Computed values

Cd3(AsO4)2 [P21/c, monoclinic] | r2SCAN meta-GGA | volume 14.1 Å^3/atom; vs experimental value: volume = 13.91 Å³/atom (diffraction)
BaY2ZnTe5 [I4/mcm, tetragonal] | r2SCAN meta-GGA | volume 31.4 Å^3/atom
BeGaAsTe [R3m, rhombohedral] | DD-RSH-CAM with spin-orbit coupling | calculated band gap 1.75 eV
Ni2Cr2Ge2O9 [P-3c1, trigonal], (01-12) face | r²SCAN+U | ionization potential (IP) 5.90 eV
LaLuV2O6 [Pmn21] | r²SCAN+U | volume 11.6 Å^3/atom
CaPd3B [R3m, rhombohedral] | r2SCAN meta-GGA | volume 15.6 Å^3/atom
2H-CuAlO2 [P63/mmc] | r²SCAN+U, Reuss's bound at 300 K | bulk modulus at 300 K (Reuss average, r2SCAN+U) 171.7 GPa; vs experimental value: CuAlO2 (R-3m): bulk modulus = 200 GPa (high-pressure X-ray diffraction)
2H-WS2, temperature: 300 | Boltzmann equation in r²SCAN+rVV10 | average κ_lat (r2SCAN+vdW, 300 K) 130.1 W m-1 K-1 | minimum principal component of κ_ph(300 K) from the BTE at the r²SCAN level 1.91 W m-1 K-1 | lattice thermal conductivity anisotropy ratio κ_max/κ_min at 300 K (BTE, r2SCAN) 101.68 | r2SCAN Boltzmann-equation mean phonon linewidth relative to frequency at 300 K 0.15 % | wave-like tunneling fraction of the lattice thermal conductivity at 300 K from the Boltzmann transport equation with r2SCAN 0.03 %; vs experimental value: thermal conductivity = 53 W/(m K) (bilayer)
ordered Hf1.5Ti0.5Ni [Fd-3m, cubic] | r2SCAN meta-GGA | density 11.43 g cm⁻³ | E_coh 5.81 eV atom⁻¹ | DOS at the Fermi level 0.798 per eV per atom
HfAl2Si [I4/mmm] | r2SCAN meta-GGA | magnetic moment per atom 0.00 Bohr magnetons per atom
Nb2SiTe4 [P21/c, monoclinic], temperature: 600, bands: hse06, carriers: holes, doping: 19 | strained cells' levels (r²SCAN, without spin-orbit coupling) | hole deformation potential Ξ_h 1.8 eV
CuScO2 [Pna21] | r2SCAN meta-GGA | calculated band gap 1.38 eV; vs experimental value: CuScO2 (phase not stated): optical gap = 3.3 eV
Li3Pt4Ge [R-3m] | r2SCAN meta-GGA | magnetic moment per atom 0.00 Bohr magnetons per atom
Ag2CuO4 [P21, monoclinic] | Meep, on r²SCAN+U with the gap of HSE06 | polarization extinction ratio (PER) of the wire grid at 365 nm 35.1 dB | pass-axis transmittance of the wire grid at 365 nm 63 %
Pd5BH4 [R-3m, rhombohedral] | r²SCAN with the coupling to phonons | linear specific heat coefficient at the r2SCAN level 8.05 mJ/(mol K²)
BaNi3P8 [Cmcm], (111) surface, no spin | r2SCAN meta-GGA (remark: perhaps lowered by a distortion) | surface energy 0.47 J/m2
Cu64O [Amm2, orthorhombic] | r2SCAN meta-GGA | density 9.09 g cm⁻³ | energy relative to the most stable decomposition products 31 meV/atom | E_coh 3.87 eV atom⁻¹ | DOS at the Fermi level 0.27 per eV per atom
wurtzite BeS [P63mc], temperature: 300 | HSE06 hybrid DFT | largest principal value of the lattice thermal conductivity tensor at 300 K (HSE06, phonon BTE) 136.40 W m-1 K-1 | directionally averaged lattice thermal conductivity κ_L of the isotopically pure crystal at 300 K from the HSE06 phonon BTE 143.98 W m-1 K-1 | relative weight of the four-phonon channel in the scattering of phonons that carry heat, from HSE06-based Boltzmann transport at 300 K 4.8 % | phonon mean-free-path at a normalised accumulated thermal conductivity of 0.5 at 300 K (Peierls–Boltzmann equation, HSE06) 190.3 nm | aa component of the lattice thermal conductivity tensor at 300 K (phonon Boltzmann equation, DFT-HSE06) 136.40 W m-1 K-1 | κ_ph,b (300 K, HSE06 BTE) 136.40 W m-1 K-1
Hg5Bi2 [R-3m, rhombohedral] | r²SCAN+D4 | magnetic moment per atom 0.00 Bohr magnetons per atom
Sr4Sb2Se [I-42d, tetragonal], carriers: both | HSE06 hybrid DFT | smallest HSE06-calculated vertical energy difference between the electron band and the next band near the CB edge 0.29 eV | smallest vertical energy difference, up to 5 eV, between the electron band and the next band near the conduction band edge in HSE06 0.29 eV | smallest eigenvalue of the HSE06 hole effective mass tensor 0.35 m₀ | largest principal hole effective mass (HSE06) 0.73 m₀ | hole density-of-states effective mass (HSE06) 0.37 m₀ | assured valence-band density of states effective mass at the HSE06 level 0.37 m₀
K2MgHgCdTe4 [I222, orthorhombic] | r²SCAN+rVV10 | volume 34.5 Å^3/atom
Lu2Be2CoGaO8 [P21/c, monoclinic], temperature: 300 | r2SCAN meta-GGA | highest principal lattice thermal conductivity (LTC) at 300 K from an r2SCAN phonon BTE calculation 12.81 W m-1 K-1 | lattice contribution to the thermal conductivity at 300 K (directional average, single isotope per element, r2SCAN + BTE) 11.38 W m-1 K-1 | four-phonon contribution to the total scattering rate of heat-carrying phonons at 300 K (BTE, r2SCAN) 3.0 % | phonon mean free path at 50% cumulative lattice thermal conductivity at 300 K (BTE, r2SCAN) 100.2 nm | BTE-calculated LTC along the a axis at 300 K using r2SCAN 12.80 W m-1 K-1 | phonon thermal conductivity along b at 300 K from r²SCAN Boltzmann transport calculations 12.34 W m-1 K-1
CsNiO2 [C2/m, monoclinic], temperature: 300 | Boltzmann equation in PET-OMat, on a structure that the potential relaxed and DFT didn't | average phonon linewidth as a percentage of frequency at 300 K from a BTE calculation with a machine learning potential (MLP) 8.32 %
Pd8Pt2Ga [C2/m] | r2SCAN meta-GGA | magnetic moment per atom 0.00 Bohr magnetons per atom
NdBiHf2O7 [Cc, monoclinic], temperature: 300 | r2SCAN meta-GGA | four-phonon contribution to the total scattering rate of heat-carrying phonons at 300 K (BTE, r2SCAN) 19.7 % | phonon mean free path at 50% cumulative lattice thermal conductivity at 300 K (BTE, r2SCAN) 12.3 nm
Cs2Hg3SiTe6 [C2/c, monoclinic], (11-1) face | r2SCAN meta-GGA | surface energy 0.15 J/m2
LiCaPO4 [P63, hexagonal] | r2SCAN meta-GGA | magnetic moment per atom 0.00 Bohr magnetons per atom
Zr6SnTe2 [P-62m], no spin | r²SCAN+rVV10 | volume 22.6 Å^3/atom
spinel MgCo2O4 | r2SCAN meta-GGA | magnetic moment per atom 0.00 Bohr magnetons per atom
HfO2 [Pnma, orthorhombic] | PBE0 | volume 14.2 Å^3/atom; vs experimental value: HfO2 (P21/c): volume = 11.53 Å³/atom (diffraction)
BiSbS3 [Pnma, orthorhombic] | HSE06+D3 | formation energy from the elements -0.36 eV atom⁻¹
Be12SiB6 [P3m1, trigonal], wavelength: 633, thickness: 10 | PBEsol, from the optical spectrum | ħω_p (Drude) 4.37 eV